DFT results

YGa₆InN₈ [C2/m, monoclinic] (at 12 gigapascals) was studied in PET-OMat-S (machine-learned potential), where its volume equals 10.4 Å³ per atom. CoPd₃Cu₂Sn₆ [P-3m1, trigonal] (-2% [0001] uniaxial strain) was studied in DFT (r2SCAN), where its volume equals 18.9 Å³ per atom. TaTi2VSi4 [Pmm2] (at 16 GPa) was studied in optB88-vdW, where its volume equals 13.4 Å³ per atom. titanium aluminide [P-6m2, hexagonal] (at 8 gigapascals) was studied in DFT (PBEsol), where its volume equals 15.2 Å³ per atom. Within PBE+D3(BJ), ordered MoS₁.₅Se₀.₅ [P3m1, trigonal] (+0.5% [1-100] uniaxial strain) is found to have a volume of 17.9 Å³ per atom. Within PET-OMat-S (machine-learned potential), InGaNSb [Pm, monoclinic] is found to have a volume of 23.2 Å³ per atom. α-diniobium carbide [Pnma, orthorhombic] was studied in DFT (PBEsol), where its volume equals 13.7 Å³ per atom. Within DFT (PBEsol), In₂Ga₅As₂Sb₅ [Cm, monoclinic] (biaxial ε∥ = -0.5%, (100) plane) is found to have a volume of 28.2 Å³ per atom. Within rev-vdW-DF2, ordered W₀.₂₅Mo₀.₇₅O₃ [Pm, monoclinic] (biaxial ε∥ = +4.5%, (001) plane) is found to have a volume of 13.1 Å³ per atom. Within Stillinger-Weber (force field), Cd₂Zn₃SeTe₄ [R3m, rhombohedral] (at 2 gigapascals) is found to have a volume of 28.2 Å³ per atom. CaIn₂ [Fd-3m, cubic] was studied in PET-OMat-S (machine-learned potential), where its volume equals 28.1 Å³ per atom. When PdTe2 (P-3m1) is measured, the volume is 23.90 Å³/atom (113 K, diffraction). palladium ditelluride [Pbca, orthorhombic] was studied in rev-vdW-DF2, where its volume equals 24.5 Å³ per atom. Within DFT (PBEsol), RuAl₃ [R-3m, rhombohedral] is found to have a volume of 15.1 Å³ per atom. Ge₄N₄OS [Cm, monoclinic] (biaxial ε∥ = -1%, (001) plane) was studied in MACE-MPA-0 (machine-learned potential), where its volume equals 14.6 Å³ per atom. Pt3IrAl4 [R3] (-1% uniaxial strain along [0001]) was studied in DFT (PBEsol), where its volume equals 14.3 Å³ per atom. CuMnRh₂F₁₂ [P-1, triclinic] was studied in DFT (PBE) (remark: not the ground state), where its volume equals 12.6 Å³ per atom. NbW₂MoSe₈ [Pmm2, orthorhombic] (+2% [001] uniaxial strain) was studied in GFN1-xTB (tight binding), where its volume equals 18.9 Å³ per atom. Within revPBE+D3, Cd₃F₂Br₂Cl₂ [Fmmm, orthorhombic] (+2% [010] uniaxial strain) is found to have a volume of 30.1 Å³ per atom. TiPtS₂Se₂ [P2/m, monoclinic] was studied in DFT-LDA, where its volume equals 19.4 Å³ per atom. ordered Hf₀.₅Zr₀.₅C [P4/mmm, tetragonal] was studied in DFT-LDA, where its volume equals 12.2 Å³ per atom. ordered In₀.₇₅Ga₀.₂₅As [Pmmm, orthorhombic] (at 3 gigapascals) was studied in DFT (PBEsol), where its volume equals 20.9 Å³ per atom. VPt₂Si₃ [Pmc2₁, orthorhombic] was studied in DFT (r2SCAN), where its volume equals 14.3 Å³ per atom. As measured, unstrained WO3 (P21/c) has a volume of 13.22 Å³/atom (diffraction). Within DFT (PBE), WO3 [P1] (-1.5% biaxial strain in the (001) plane) is found to have a volume of 16.2 Å³ per atom. In the lab, Cu (Fm-3m) at ambient pressure shows a volume of 11.81 Å³/atom (diffraction). Within ADP (force field), copper (at 1.5 gigapascals) is found to have a volume of 11.7 Å³ per atom.